First-principles data

Calculations on carbon dioxide [Pna2_1, #33] with DFT (PBEsol) (remark: without LO-TO splitting) yield a highest Γ-point phonon frequency of 1236 cm-1. Experimentally, CO2 (alpha-CO2 (cubic), Pa-3) has a highest zone-centre phonon of 2344 cm⁻¹ (film, 65 K, infrared transmission spectroscopy).

With MACE-MPA-0 (machine-learned potential), we obtain for Sc6CoNi3Zn2 [I4mm] (+0.8% biaxial strain in the (001) plane) (remark: without LO-TO splitting) a highest Γ-point phonon frequency of 219 cm-1.

With DFT (PBEsol), we obtain for Zn4InGaO7 (zinc indium gallium oxide) [P6_3/mmc, #194] (uniaxially strained by +2% along [1-100]) (remark: without LO-TO splitting) a highest Γ-point phonon frequency of 616 cm-1.

Calculations on GeIBr2 [C2/m, #12] with HSE06+D3 (remark: without LO-TO splitting) yield a highest Γ-point phonon frequency of 320 cm-1.

Calculations on CaLiScIn intermetallic [F-43m, #216] with SevenNet-l3i5 (machine-learned potential) (remark: without LO-TO splitting) yield a highest Γ-point phonon frequency of 207 cm-1.

Calculations on HfPtAuCu intermetallic [I-4m2, #119] with PET-MAD-S 1.6 (machine-learned potential) (remark: without LO-TO splitting) yield a highest Γ-point phonon frequency of 158 cm-1.

Calculations on A15 Ta3Au [Pm-3n, #223] (uniaxially strained by +0.5% along [001]) with EAM (force field) (remark: without LO-TO splitting) yield a highest Γ-point phonon frequency of 197 cm-1.

Calculations on MgY2HfO6 (magnesium yttrium hafnium oxide) [R-3, #148] with PET-OMAD-S+D3(BJ) (machine-learned potential) (remark: without LO-TO splitting) yield a highest Γ-point phonon frequency of 703 cm-1.

With DFT (PBEsol), we obtain for Mo2P3 [P-6m2] (+2.25% biaxial strain in the (0001) plane) (remark: without LO-TO splitting) a highest Γ-point phonon frequency of 559 cm-1.

Calculations on PtPbS (platinum lead sulfide) [Pca2_1, #29] with PET-MAD-S 1.6 (machine-learned potential) (remark: without LO-TO splitting) yield a highest Γ-point phonon frequency of 291 cm-1.

Calculations on β-wolfram (uniaxially strained by +0.5% along [110]) with EAM (force field) (remark: without LO-TO splitting) yield a highest Γ-point phonon frequency of 193 cm-1.

Calculations on TiCu4 intermetallic [I4/m, #87] with DFT (PBEsol) (remark: without LO-TO splitting) yield a highest Γ-point phonon frequency of 278 cm-1.

Calculations on ZnSc2GeN4 [Pm] with PET-MAD-S 1.6 (machine-learned potential) (remark: without LO-TO splitting) yield a highest Γ-point phonon frequency of 717 cm-1.

With DFT (PBEsol), we obtain for CsK4H5 (cesium potassium hydride) [C2/m, #12] (-1% (001) biaxial strain) (remark: without LO-TO splitting) a highest Γ-point phonon frequency of 756 cm-1.

Calculations on MoTaW4 intermetallic [Cmmm, #65] with EAM (force field) (remark: without LO-TO splitting) yield a highest Γ-point phonon frequency of 237 cm-1.

With PET-OMAD-S (machine-learned potential), we obtain for CaAgRhH6 [F-43m] (remark: without LO-TO splitting) a highest Γ-point phonon frequency of 1940 cm-1.

With DFT (PBEsol), we obtain for VWP2 [P-3m1] (remark: without LO-TO splitting) a highest Γ-point phonon frequency of 454 cm-1.

Calculations on CdSiP2 [I-42d] (+1.5% uniaxial strain along [100]) with HSE06 hybrid DFT (remark: without LO-TO splitting) yield a highest Γ-point phonon frequency of 489 cm-1.

Calculations on Ca2PtNiGe2 [P-4m2] with HSE06 hybrid DFT (remark: without LO-TO splitting) yield a highest Γ-point phonon frequency of 217 cm-1.

Calculations on In5N2AsSb2 [Cm, #8] with r2SCAN meta-GGA (remark: without LO-TO splitting) yield a highest Γ-point phonon frequency of 515 cm-1.

With DFT (PBEsol), we obtain for Rb3PSe4 [I-43m, #217] (remark: without LO-TO splitting) a highest Γ-point phonon frequency of 401 cm-1.

Calculations on SrC6 [R-3m] with DFT-LDA (remark: without LO-TO splitting) yield a highest Γ-point phonon frequency of 1502 cm-1. Experiment gives SrC6 (P63/mmc) a highest zone-centre phonon of 1501 cm⁻¹ (polycrystal, Raman).

Calculations on Sr6Bi3IBr2 [C2/m, #12] with HSE06 hybrid DFT (remark: without LO-TO splitting) yield a highest Γ-point phonon frequency of 134 cm-1.

Calculations on hexagonal close-packed argon (under 2 GPa) with PET-OMat-S+D3(BJ) (machine-learned potential) (remark: without LO-TO splitting) yield a highest Γ-point phonon frequency of 121 cm-1.

Calculations on rock-salt scandium monosulphide (uniaxially strained by -2.25% along [001]) with rev-vdW-DF2 (remark: without LO-TO splitting) yield a highest Γ-point phonon frequency of 370 cm-1.

With DFT (PBEsol), we obtain for Ti4RhPd intermetallic [P4/mmm, #123] (-2% (001) biaxial strain) (remark: without LO-TO splitting) a highest Γ-point phonon frequency of 330 cm-1.

With HSE06 hybrid DFT, we obtain for AZTS [I-42m, #121] (+0.5% (001) biaxial strain) (remark: without LO-TO splitting) a highest Γ-point phonon frequency of 342 cm-1.

Calculations on Zn4SSe2Te [I-42m, #121] with BEEF-vdW (remark: without LO-TO splitting) yield a highest Γ-point phonon frequency of 270 cm-1.

With rigid-ion Morse (force field), we obtain for Ba3Zr2SnO9 (barium zirconium tin oxide) [P-3m1, #164] (remark: without LO-TO splitting) a highest Γ-point phonon frequency of 897 cm-1.

Calculations on Mg2YSbO6 [R-3, #148] (in the unit cell of Mg2BiSbO6) with r2SCAN meta-GGA (remark: without LO-TO splitting) yield a highest Γ-point phonon frequency of 660 cm-1.

With DFT (PBEsol), we obtain for Al6P5As [C222] (at 2 GPa) (remark: without LO-TO splitting) a highest Γ-point phonon frequency of 452 cm-1.

With SevenNet-l3i5 (machine-learned potential), we obtain for Ba2MnTeO6 [Fm-3m, #225] (remark: not the ground state; without LO-TO splitting) a highest Γ-point phonon frequency of 631 cm-1.